| Crystal | Space group | System | Theory | Result | observed |
|---|---|---|---|---|---|
| Li3Zn2 | R-3m | - | r2SCAN | atomic volume 14.8 A^3/atom | - |
| Nb3Si | I-4 | - | SevenNet-0 (machine-learned potential) | atomic volume 17.2 A^3/atom | Nb3Si (Pm-3m): volume 18.79 Å³/atom (diffraction) |
| VNi5Co4 | P4/mmm | - | PBEsol | DOS within ~0.2 eV of EF 1.390 states/eV per atom; spin polarization P close to the Fermi level -69.97 %; highest spin moment of any atom 1.736 Bohr magnetons | - |
| GeBi3SbTe7 | P3m1 | at 1 GPa | LDA | directionally averaged hole effective mass (harmonic mean) 0.051 mₑ | - |